First-principles data

* vacancy-ordered double perovskite Rb₂TeI₆ (P4/mnc): r2SCAN+rVV10 net moment 0.00 μB/atom
* ringwoodite (Mg₂SiO₄), temperature: 300, bands: hse06, carriers: electrons, doping: 19: derived from HSE06 and from r2SCAN's bands fitted to HSE06's (with spin-orbit coupling) calculated band gap with spin-orbit coupling 6.99 eV; vs experiment: Mg2SiO4 (forsterite, Pnma): band gap 8.7 eV (300 K, normal-incidence specular reflectance)
* Sc2ON (R-3m): phonons alone in r2SCAN, at 300 K mean free path of electrons at 300 K in r2SCAN 10.4 nm
* RbHgSb (P63/mmc): optB86b-vdW energy of formation -0.38 eV/atom
* ZrNF (R-3m): r2SCAN+rVV10 energy of formation -2.86 eV/atom
* LaAgSi (P-6m2): r2SCAN net moment 0.00 μB/atom
* TiTa2S6 (P-31m): r2SCAN energy of formation -1.30 eV/atom
* LuGaI (P-3m1): PBEsol with the coupling to phonons Sommerfeld coefficient γ 2.07 mJ/(mol K²)
* Li2Pt (Fm-3m): HSE06 net moment 0.00 μB/atom
* ScTaO4 (I41md): HSE06 calculated band gap 4.84 eV
* SrPbZnI6 (P1): r2SCAN+rVV10 density 4.93 g/cm³, energy above competing phases 60 meV/atom, cohesive energy 2.77 eV/atom
* Hf2RuPdSn2 (P-4m2): r2SCAN calculated band gap 0.00 eV
* BaTl4Pb4 (I4/mmm): r2SCAN+rVV10 volume 31.6 Å³/atom
* Ti₄C₃ (C2/m): r2SCAN net moment 0.00 μB/atom
* MnSe (P6₃/mmc): r2SCAN+rVV10 mean electron mass 0.80 m_e
* CaFe2O4-type SrY₂O₄: r2SCAN volume 14.6 Å³/atom; vs experiment: volume 14.58 Å³/atom (diffraction)